Within DFT-r2SCAN, Na5FeO3 [Ama2, no. 40] is found to have a computed least direct gap of 2.22 eV.
BaPbSiO3(SeO3) [P1, no. 1] was studied in DFT-HSE06, where its computed least direct gap equals 5.12 eV.
Within DFT-PBE, K2TiSe3 [Cmc21, no. 36] is found to have a computed least direct gap of 0.87 eV.
AgReF6 [R-3] was studied in DFT-HSE06, where its computed least direct gap equals 1.76 eV.
Within HSEsol, CdZn3S4 [P-43m] is found to have a computed least direct gap of 2.87 eV, a density of 4.42 g/cm³ and an energy above competing phases of 16 meV/atom. As measured, Cd0.25Zn0.75S (alloy, P63mc) has a band gap of 3.2 eV (film, optical absorption).
Within r²SCAN+U, LaFe2Si2O8 [P1, no. 1] is found to have a computed least direct gap of 1.10 eV.
Within DFT-HSE06, YB3O6 [Ibam, no. 72] is found to have a computed least direct gap of 7.20 eV.
Within HSE06+D3, LuOF [R-3m, no. 166] is found to have a computed least direct gap of 7.09 eV, a density of 9.48 g/cm³ and an energy above competing phases of 10 meV/atom.
TlAgHgTe2 [Pnma] (no spin) was studied in r²SCAN+rVV10, where its computed least direct gap equals 0.33 eV.
Within DFT-HSE06, Ca2YCuS4 [Amm2, no. 38] is found to have a computed least direct gap of 2.17 eV.
Within DFT-HSE06, Li4MgAs2 [R3m, no. 160] is found to have a computed least direct gap of 2.30 eV.
Within DFT-HSE06, calciborite (CaB2O4) [Pccn, no. 56] is found to have a computed least direct gap of 7.90 eV and a density of 2.87 g/cm³. Experimentally, CaB2O4 (Pccn) has a density of 2.885 g/cm³ (II, high-pressure form made at 12-15 kbar).
Sr2GaTaO6 [I4/m, no. 87] was studied in DFT-HSE06, where its computed least direct gap equals 5.69 eV.
Within DFT-HSE06, NaAgBr2 [R-3m] is found to have a computed least direct gap of 3.65 eV.
Ga4B9N9Se4 [P3m1, no. 156] was studied in DFT-HSE06, where its computed least direct gap equals 3.04 eV.
Within r²SCAN+rVV10, Cs4CrP2Te [P2/m] is found to have a computed least direct gap of 0.38 eV.